First-principles data

CuSO4, neutral missing Cu atom (v_Cu) in a sheet, 24-atom supercell; HSEsol; calculated largest gap near EF: 3.593 eV; calculated HOMO-LUMO energy gap ΔEHL: 2.280 eV; net spin magnetic moment per cell: 1 μB; maximum spin magnetic moment on a single atom: 0.748 μB
Al2BP2As [#156], Sn on the Al site (Sn_Al) (site 4 of 4), 1 in every 16 substituted; r2SCAN; calculated largest gap near EF: 0.809 eV; calculated HOMO-LUMO energy gap ΔEHL: 0.000 eV
MgSnAt4, neutral missing Sn atom (v_Sn) in a sheet, 36-atom supercell; HISS; calculated largest gap near EF: 2.473 eV
BaCuP2O7 [#2]; vdW-DF; calculated largest gap near EF: 4.131 eV; calculated HOMO-LUMO energy gap ΔEHL: 0.161 eV
Y2ZrO5 [C2/c], Cl substituting for O (site 3 of 3), 1 in 20; LDA; calculated largest gap near EF: 3.471 eV; calculated HOMO-LUMO energy gap ΔEHL: 0.198 eV
Cd2Hg2SSe3 [#6]; HISS; calculated largest gap near EF: 0.991 eV; calculated HOMO-LUMO energy gap ΔEHL: 0.991 eV
SrCuTaS4 [#11], Mg on the Cu site (Mg_Cu), 1 in every 4 substituted; DD-RSH-CAM; calculated largest gap near EF: 2.117 eV; calculated HOMO-LUMO energy gap ΔEHL: 1.721 eV; net spin magnetic moment per cell: 1 μB; maximum spin magnetic moment on a single atom: 0.495 μB
AgBC4N4 [P-43m], Zr substituting for Ag, 1 in 4; HSE03; calculated largest gap near EF: 3.452 eV; net spin magnetic moment per cell: 1 μB; maximum spin magnetic moment on a single atom: 0.505 μB
Al7PAs6 [Cm], Sb substituting for P, 1 in 5; HSE06; calculated largest gap near EF: 2.082 eV; calculated HOMO-LUMO energy gap ΔEHL: 2.082 eV
SrGa2B2O7 [Cmcm], neutral Ga vacancy, 48-atom cell; DD-r²SCANH (remark: doubtful); calculated largest gap near EF: 3.927 eV; calculated HOMO-LUMO energy gap ΔEHL: 3.927 eV
AgSbO3 [C2/m], Bi substituting for Sb, 1 in 6; r²SCAN+D4 (remark: doubtful); calculated largest gap near EF: 0.464 eV [measured: undoped AgSbO3 (phase not stated): band gap = 2.4 eV]
SrUO4 [R-3m], S substituting for O (10-fold site), 3.57% S; HSE06; calculated largest gap near EF: 3.130 eV; calculated HOMO-LUMO energy gap ΔEHL: 3.130 eV
wolframite-type ScTaO4; TPSSh; calculated largest gap near EF: 5.195 eV; calculated HOMO-LUMO energy gap ΔEHL: 5.195 eV
InGa4Al3N8 [#156]; LAK; calculated largest gap near EF: 1.774 eV; calculated HOMO-LUMO energy gap ΔEHL: 1.774 eV
GeSiCSn [I212121]; HSE06; calculated largest gap near EF: 0.977 eV; calculated HOMO-LUMO energy gap ΔEHL: 0.977 eV
c-Zr3N4, Ca on the Zr site (Ca_Zr), 1 in every 12 substituted; GAM; calculated largest gap near EF: 0.925 eV; calculated HOMO-LUMO energy gap ΔEHL: 0.000 eV [measured: undoped Zr3N4 (cubic Th3P4 type, I-43d): band gap = 1.6 eV (direct; spectroscopy combined with theory, soft X-ray spectroscopy)]
Mo2SSe2Te, nanosheet; HSE06; calculated largest gap near EF: 1.903 eV; calculated HOMO-LUMO energy gap ΔEHL: 1.903 eV
ordered In0.875Ga0.125Te [#5]; HSE06; calculated largest gap near EF: 0.329 eV; calculated HOMO-LUMO energy gap ΔEHL: 0.329 eV
Ga2Te5 [#12]; r²SCAN+D3(BJ); calculated largest gap near EF: 0.578 eV; calculated HOMO-LUMO energy gap ΔEHL: 0.578 eV [measured: Ga2Te5 (I4/m): smallest direct gap = 1.36 eV (film, optical absorption corrected for scattering)]
orthorhombic-II HfO2, Pb on the Hf site (Pb_Hf), 1 in every 8 substituted; r²SCAN+rVV10; calculated largest gap near EF: 2.040 eV; calculated HOMO-LUMO energy gap ΔEHL: 2.040 eV [measured: undoped HfO2 (phase not stated): band gap = 5.6 eV]
ZrSn3Se8 [#10]; HSE06+D3(BJ); calculated largest gap near EF: 0.736 eV; calculated HOMO-LUMO energy gap ΔEHL: 0.736 eV
LuAl3C3 [P63/mmc]; HSE06; calculated largest gap near EF: 0.693 eV; calculated HOMO-LUMO energy gap ΔEHL: 0.693 eV
monazite-type CaSeO4, neutral missing O atom (v_O) (site 1 of 4), 24-atom supercell; HSE06; calculated largest gap near EF: 5.021 eV; calculated HOMO-LUMO energy gap ΔEHL: 5.021 eV
BaPbHgO2Br2 [Cm]; HSE06; calculated largest gap near EF: 3.889 eV; calculated HOMO-LUMO energy gap ΔEHL: 3.889 eV
c-Hf3N4; PBE0-1/3; calculated largest gap near EF: 3.239 eV; calculated HOMO-LUMO energy gap ΔEHL: 3.239 eV [measured: band gap = 1.8 eV (at an unstated temperature, by x-ray absorption and emission)]
CuBS2 [I-42d], Co substituting for Cu, 1 in 8; r2SCAN (remark: doubtful: the run may have ended in a false, metastable or unconverged electronic or spin state); calculated largest gap near EF: 0.873 eV; calculated HOMO-LUMO energy gap ΔEHL: 0.000 eV [measured: undoped CuBS2 (I-42d): band gap = 3.61 eV (powder, UV-Vis diffuse reflectance)]
zinc-blende SiC, Cu on the Si site (Cu_Si), 1 in every 27 substituted; r²SCAN+D3(BJ) (remark: doubtful); calculated largest gap near EF: 0.758 eV [measured: undoped SiC (3C, F-43m): band gap = 2.2 eV (298 K)]
chalcostibite CuSbS2 [#62]; SCAN0; calculated largest gap near EF: 2.403 eV; calculated HOMO-LUMO energy gap ΔEHL: 2.403 eV [measured: band gap = 1.5 eV (direct, p-type)]
Cs5AuO2Se [#123], neutral Se antisite on the Au site (Se_Au), 36-atom supercell; DD-r²SCANH (remark: doubtful: differences from other cells or methods may come from unequal k-meshes, smearings or other settings); calculated largest gap near EF: 2.416 eV; calculated HOMO-LUMO energy gap ΔEHL: 2.416 eV
SrGeBr4 [#5]; HSE06; calculated largest gap near EF: 3.857 eV; calculated HOMO-LUMO energy gap ΔEHL: 3.857 eV
GaAl2P3 [#186]; GW (G0W0@r²SCAN); calculated largest gap near EF: 2.386 eV; calculated HOMO-LUMO energy gap ΔEHL: 2.386 eV
Zr3S5Te, P on the S site (P_S) (site 1 of 2) in a sheet, 1 in every 20 substituted; optB88-vdW; calculated largest gap near EF: 0.791 eV; calculated HOMO-LUMO energy gap ΔEHL: 0.000 eV